Calculated properties

Q: What does rev-vdW-DF2 give for Cs3TaO2S2 (#44) (in the Cs3VO2S2 lattice)?
A: The theoretical band gap is 2.96 eV.

Q: What does HSE06 give for the Ti-Ru-Pt-Al compound TiRu2PtAl2 (#65)?
A: The energy of formation is -1.11 eV per atom.

Q: What does EAM (force field) give for TiAg (Pmma)?
A: The volume is 17.7 Å³ per atom.
In the lab, TiAg (P4/mmm) shows a volume of 17.17 Å³/atom (diffraction).

Q: What does MS-PBEl give for barium hafnium arsenide (BaHfAs2) (#194)?
A: The energy of formation is -1.09 eV per atom.

Task: estimate the BLYP+D3(BJ) result for Cd4MgZnSe5Te (#8).
Answer: mean electron mass 0.09 electron masses

Q: What does PBEsol give for cubic CaZrF6 (Fm-3m)?
A: The volume is 19.3 Å³ per atom.

Task: estimate the PBEsol result for the Ta-Co-Al compound TaCo2Al (#123).
Answer: elastic Debye temperature 437.5 K

Q: What does r2SCAN give for the Al-Au-Zn compound Al2AuZn3 (#166) (in the Mg2AuZn3 lattice)?
A: The density of states within about 0.2 eV of the Fermi level is 0.340 states/eV per atom, the Drude plasma energy (mean over directions) is 8.996 eV, the Drude plasma energy (in the basal plane) is 8.558 eV, the Drude plasma energy (along c) is 9.813 eV, the resistivity times mean free path, ρλ (mean over directions) is 7.993 10⁻¹⁶ Ω m² and the resistivity times mean free path, ρλ (in the basal plane) is 8.875 10⁻¹⁶ Ω m².

Task: estimate the r2SCAN result for ordered Ta0.5Nb0.5WMo4 (#2) (under biaxial strain of +2.4% in the (100) plane).
Answer: lowest optical phonon at the zone centre (negative if imaginary) 114.9 cm⁻¹

Q: What does r2SCAN give for K2NiF4-type C2S (+3% shear, axes [001] and [100])?
A: The energy relative to the unstrained cell is 3.305 meV/atom and the shear stress is 3.334 GPa.

Task: estimate the MACE-MPA-0 (machine-learned potential) result for Bi4O7 (P-1) (+2% biaxial strain in the (001) plane).
Answer: volume 16.6 Å³ per atom
Measurements on unstrained Bi4O7 (P-1) find a volume of 15.47 Å³/atom (diffraction).

Q: What does r2SCAN give for A15 Nb3Au?
A: The volume is 17.8 Å³ per atom.
When it is measured, the volume is 17.66 Å³/atom (diffraction).

Q: What does r2SCAN give for La4Se3O4 (Amm2) (-0.8% biaxial strain in the (010) plane)?
A: The volume is 20.9 Å³ per atom.
In experiments on unstrained La4Se3O4 (Amm2), the volume is 21.02 Å³/atom (298 K, diffraction).

Task: estimate the PBEsol+DMFT result for iron iridium silicide (FeIrSi2) (#123).
Answer: largest lasting moment of a d shell in the paramagnet 0.295 μB, largest instantaneous moment of a d shell 1.634 μB and mass enhancement of the quasiparticles 1.401

Q: What does WC give for Zr4CN3 (#47)?
A: The density of states within about 0.2 eV of the Fermi level is 0.322 states/eV per atom.

Task: estimate the rVV10 result for ScGe2SbSe5 (#156).
Answer: bulk modulus 34 GPa

Q: What does vdW-DF3-opt1 give for silicon carbide (#136) (uniaxially strained by -1% along [100])?
A: The theoretical smallest direct gap is 2.720 eV.
Experiment gives unstrained SiC (cubic, F-43m) a smallest direct gap of 6.0 eV (300 K).

Task: estimate the PBEsol result for YTl2BiSe2S2 (#10).
Answer: longitudinal speed of sound in a polycrystal 3.346 km/s, transverse speed of sound in a polycrystal 1.869 km/s and elastic Debye temperature 206.2 K

Q: What does r2SCAN+D3(BJ) give for GaBNAs (#38)?
A: The energy of formation is -0.35 eV per atom.

Q: What does LDA give for palladium zinc selenide (Pd5ZnSe) (#123)?
A: The energy of formation is -0.30 eV per atom.

Task: estimate the PBEsol result for ordered Sn0.625Si0.375 (#8).
Answer: theoretical band gap 0.00 eV

Q: What does PBEsol give for MgLuAlO4 (Imma) (remark: without LO-TO splitting)?
A: The top optical phonon is 656 cm⁻¹.

Task: estimate the r2SCAN+SOC result for calcium mercury zinc telluride (CaHgZn2Te4) (#82).
Answer: volume 33.7 Å³ per atom

Q: What does r2SCAN give for ordered Mg0.75Hg0.25S (#215)?
A: The energy of formation is -1.29 eV per atom.

Q: What does BLYP give for VIr3 (Pm-3m)?
A: The density of states within about 0.2 eV of the Fermi level is 0.628 states/eV per atom and the mean Fermi velocity is 4.467 10⁵ m/s.

Q: What does WC give for Cd3Se2Te (#156) (+3% equibiaxial strain in (0001), other strain components zero)?
A: The energy relative to the unstrained cell is 17.60 meV/atom and the mean in-plane stress, positive in tension is 2.897 GPa.

Task: estimate the BEEF-vdW result for K2SnSeTe (#11).
Answer: volume 41.9 Å³ per atom

Task: estimate the rVV10 result for β-krypton difluoride (#136).
Answer: energy of formation -0.17 eV per atom
Measurements on KrF2 (solid) find a formation enthalpy of 20 kJ/mol (298 K).

Q: What does TPSS give for NiAs-type aluminium phosphide (at 8 GPa)?
A: The density of states within about 0.2 eV of the Fermi level is 0.118 states/eV per atom.

Q: What does r2SCAN+SOC give for indium aluminum nitride (In5AlN6) (#156)?
A: The theoretical band gap is 0.37 eV.

Q: What does HSE06+D3(BJ) give for HfSn2Se6 (R-3) (at 2 GPa)?
A: The volume is 23.6 Å³ per atom.

Q: What does HSE06 give for the Mg-Sc-Zn-Ag compound Mg4Sc4ZnAg (#65)?
A: The elastic Debye temperature is 371.0 K.